DFT results

DFT-PBEsol predicts that MoCo4Pt (space group F-43m) has an incompressibility of 257 GPa.

DFT-r2SCAN gives Sr3BiO6 (space group #148) (remark: doubtful: the average over energy may be far from the value at the Fermi level itself, and can even change the other way) an electronic DOS in a window of about ±0.2 eV centered on the Fermi energy of 1.199 states/eV per atom.

DFT-r2SCAN predicts that Cd3SSe2 (space group #156) (uniaxial strain ∥ [0001]: +2.4%) has a unit-cell parameter a of 4.250 Å, a cell parameter along the c axis of 21.46 Å, a ρ of 5.216 g/cm³, a mean nearest-neighbour (NN) spacing of 2.610 Å, a shortest Se nearest-neighbour distance of 2.647 Å and a distance from selenium to the furthest atom in its first coordination sphere of 2.682 Å.

rVV10 gives CdAsI (space group #11) (biaxially strained by +3% in the (001) plane) an atomic volume of 35.5 Å3/atom.

GFN1-xTB (tight binding) gives Ge2Si5C (space group #156) (under 12 GPa pressure) an electronic DOS in a window of about ±0.2 eV centered on the Fermi energy of 0.111 states/eV per atom.

DFT-PBEsol gives BeO (space group #136) (biaxially strained by -1% in the (001) plane) an atomic volume of 7.1 Å3/atom. As measured, unstrained BeO (P42/mnm) has a volume of 6.97 Å³/atom (diffraction).

PBEsol+DMFT gives MgTi2O4 (space group #227) (uniaxial strain ∥ [111]: +1.2%) a theoretical electronic band gap of 0.00 eV.

DFT-r2SCAN predicts that Fe3Se3S (space group R-3m) has an incompressibility of 51 GPa.